Computed values

BEEF-vdW run on keithconnite (Pd₂₀Te₇), nickel on the palladium site (site 3 of 4), 1 out of 20 (remark: doubtful: it includes the strain energy of another functional's geometry) finished: substitution energy = 0.66 eV
DFT-r2SCAN run on SnFe₃ (space group #194), manganese on the tin site, 1 out of 6 finished: D(E) averaged from about 0.4 eV below to about 0.4 eV above E_F = 0.542 states/eV per atom, spin polarisation in the vicinity of the Fermi level = -35.61 %, total spin moment per cell = 49.98 μB, largest single-site spin moment (m_max) = 3.801 μB
HISS run on Cu₁₃Au₂ (space group #2) finished: D(E) averaged from about 0.4 eV below to about 0.4 eV above E_F = 0.218 states/eV per atom
DFT-PBEsol run on Ir₂Hf₂Ca (space group #139) (remark: without LO-TO splitting) finished: highest Γ-point phonon frequency = 204 cm^-1
DFT-HSE06 run on theta-Al2O3 (space group C2/m), Mo substituting for Al (6-fold site), 1 in 12 finished: substitution energy = 4.41 eV
DFT-PBEsol run on ZnFe₄Ta (space group #216), neutral nitrogen in an interstitial position, 24 atoms/cell finished: D(E) averaged from about 0.4 eV below to about 0.4 eV above E_F = 0.843 states/eV per atom, spin polarisation in the vicinity of the Fermi level = -10.16 %, total spin moment per cell = 20.15 μB, largest single-site spin moment (m_max) = 1.701 μB
r2SCAN+D3(BJ) run on β-BiI (space group C2/m), S substituting for I (site 2 of 2), 1 in 12 finished: unit-cell edge length a = 14.63 Å, length of lattice vector b = 4.347 Å, unit cell dimension c = 10.66 Å, mean dopant–neighbour distance over the 2 closest atoms = 2.601 Å, volume change per atom = -2.696 %
DFT-r2SCAN run on Zr3GeO8 (space group I-42m), Re substituting for Ge, 1 in 4 (remark: doubtful: differences from other cells or methods may come from unequal k-meshes, smearings or other settings) finished: largest single-site spin moment (m_max) = 0.528 μB
DFT-r2SCAN run on SrPdAg4 (space group P-6m2), neutral O interstitial, 36-atom cell, from the pure elements finished: ΔE_f = -2.31 eV
r2SCAN+SOC run on Y2Pd4ZnSi3 (space group P-4m2), Au substituting for Zn, 1 in 4 (remark: doubtful: it includes the strain energy of another functional's geometry) finished: substitution energy = 0.73 eV
rMS-RPBEl run on Hg₃S₂Se (space group #9), (010) facet, film thickness 19.0 Å finished: calculated minimum direct band gap = 0.241 eV
HSEsol run on Ni₃Pt₄Mo (space group #12), cobalt on the nickel site (next to 4 Mo and 8 Pt), 1 out of 12 (remark: doubtful: the cells may be in different spin or electronic states, so their differences needn't come from the stated change) finished: D(E) averaged from about 0.4 eV below to about 0.4 eV above E_F = 0.356 states/eV per atom, spin polarisation in the vicinity of the Fermi level = -0.16 %, total spin moment per cell = 18.13 μB
DFT-PBEsol run on CrTlC₂O₆ (space group #148), neutral vacant carbon site, supercell size: 30 atoms, reference: pure elements finished: ΔE_f = 3.56 eV
DFT-HSE06 run on ZrYN₂ (space group #166) finished: D(E) averaged from about 0.4 eV below to about 0.4 eV above E_F = 0.183 states/eV per atom
DFT-r2SCAN run on BiLi₂CsBr₆ (space group #148), (11-20) facet, film thickness 3.5 Å finished: E_surf = 0.21 J/m^2
HISS run on Nb₂ZrK₃O₉ (space group #164) finished: D(E) averaged from about 0.4 eV below to about 0.4 eV above E_F = 0.326 states/eV per atom
DFT-PBEsol run on AlInSc₂N₄ (space group #123), (110) facet, film thickness 6.7 Å finished: ionization energy = 3.95 eV
DFT-HSE06 run on UPS (space group P4/nmm) finished: calculated E_g = 0.00 eV; vs expt.: band gap = 0 eV (a metal, no gap)
PET-OMat-S (machine-learned potential) run on CoV₃Ta₂ (space group #166), neutral antisite cobalt on the vanadium sublattice, supercell size: 24 atoms, reference: pure elements finished: ΔE_f = -0.15 eV
SCAN+rVV10 run on CaBa₂TeO₆, (110) surface slab, roughly 12 angstroms thick finished: ionization energy = 5.66 eV
HSE06+D3 run on PtHf₂S₃Se₃ (space group #8) finished: atomic volume = 22.5 Å^3/atom
DD-r2SCANH run on LiAlSe2 (space group Pna21), neutral Al vacancy, 32-atom cell (remark: doubtful) finished: calculated largest spacing between adjacent energy levels near the Fermi level = 1.658 eV; vs expt.: undoped LiAlSe2 (Pna21): band gap = 3.6 eV (powder, optical band gap)
optB88-vdW run on Hg₂Cd₂MgTe₅ (space group #44), (010) facet, film thickness 4.6 Å (remark: doubtful: it includes the strain energy of another functional's geometry) finished: E_surf = 0.31 J/m^2
DFT-r2SCAN run on modified-fluorite RuO₂, bismuth on the ruthenium site, Bi doping level: 12.5% finished: unit-cell edge length a = 4.934 Å, mean dopant–neighbour distance over the 6 closest atoms = 2.238 Å, volume change per atom = 5.994 %